Calculated properties

When Sm2MnRhO6 (P21/c) is calculated with PBE+U, the enthalpy of formation is -2.8 eV per atom.
We ran PBEsol on C₂HfW (Pmm2) (fixed TaWC₂ cell) and found that its D(E) averaged from about 0.2 eV below to about 0.2 eV above EF is 0.698 states/eV per atom and its Fermi-surface average of vF is 3.230 10⁵ m/s.
When AlN (F-43m) is measured, the highest zone-centre phonon is 646 cm⁻¹ (film, infrared spectroscopic ellipsometry). When 2H-aluminum nitride (under uniaxial strain of +1.6% in the [0001] direction, other dimensions fixed) is calculated with PET-OMat-S (machine-learned potential) (remark: without LO-TO splitting), the highest-frequency Γ mode without LO–TO splitting is 691 cm^-1.
When Ga₃Li (Pm3̄m) ((111) plane strained biaxially by -1.6%) is calculated with PET-OMAD-S (machine-learned potential), the volume is 16 Å3/atom.
When an isolated sheet of ordered Sn₀.₅Ge₀.₅Se₀.₅Te₀.₅ (uniaxial ε = +3% along the shortest lattice translation) is calculated with LDA (remark: doubtful), the VBM depth below vacuum is 5.1 eV.
When KMnP (P4/nmm) (P = 2 GPa) is calculated with PBE (remark: not the ground state), the ΔV/V0 is -9.903 %.
When C₂InV (P3m1) (under uniaxial strain of +2% in the [0001] direction, other dimensions fixed) is calculated with r2SCAN (remark: doubtful), the D(E) averaged from about 0.2 eV below to about 0.2 eV above EF is 0.322 states/eV per atom.
When rock salt lithium chloride ((110) plane strained biaxially by +4.5%) is calculated with r2SCAN (remark: doubtful), the directionally averaged hole effective mass (harmonic mean) is 1.171 m0.
We ran MACE-MPA-0 (machine-learned potential) on Ba₂NbO₆Zr (Fm3̄m) and found that its incompressibility is 150 GPa.
When Hf₂O₈SiZr (Pmm2) (fixed Hf₂ZrTiO₈ cell) is calculated with AM05, the calculated band-gap energy is 1.4 eV.
We ran SevenNet-l3i5 (machine-learned potential) on ordered Cd₀.₅Mg₀.₅Te (P3m1) and found that its volume is 36 Å3/atom.
When ordered BaHg₀.₅Cd₀.₅O₂ (P4/mmm) is calculated with optB88-vdW (remark: doubtful: it includes the strain energy of another functional's geometry), the enthalpy of formation is -2.0 eV per atom.